Calculated properties

At the r2SCAN+rVV10 level, KNaZn2H2Te2 (P21/m) shows a bulk modulus of 16 GPa.
At the r²SCAN level, MnCoPtSn (P42/mmc) shows a bulk modulus of 161 GPa.
According to r²SCAN, Sr3SnSeS3 (R3m) has a bulk modulus of 42 GPa.
At the r2SCAN+D4 level, GeSe (germanium(II) selenide) (Pnnm) shows a bulk modulus of 24 GPa. When GeSe (Pnma) is measured, the bulk modulus is 37.9 GPa.
According to r²SCAN, Sc6Ti20IrN27 (Fm-3m) has a bulk modulus of 275 GPa.
At the r²SCAN level, BiSiAsO6 (P312) shows a bulk modulus of 185 GPa.
According to r²SCAN, CoPt7 (Fm-3m) has a bulk modulus of 257 GPa.
According to r2SCAN+rVV10, NaLiLa7Co4Zn4B4 (I4mm) has a bulk modulus of 46 GPa.
According to r²SCAN, ScHf2Ti6N9 (R-3) has a bulk modulus of 273 GPa.
At the r²SCAN level, Cu3Au4Al7O14 (R-3m) shows a bulk modulus of 193 GPa.
At the r2SCAN+rVV10 level, Hg4CdTe5 (P21) shows a bulk modulus of 18 GPa.
According to r²SCAN, W2OsRh3 (Pmn21) has a bulk modulus of 328 GPa.
At the r²SCAN level, MgZn5Ti12O30 (P1) shows a bulk modulus of 183 GPa.
At the r2SCAN+U level, La2MgMoO6 (P21/c) shows a bulk modulus of 155 GPa.
At the r²SCAN level, CuCo5Se8 (F-43m) shows a bulk modulus of 96 GPa.
At the GGA-PBEsol level, Nb2Co21C6 (Fm-3m) shows a bulk modulus of 304 GPa.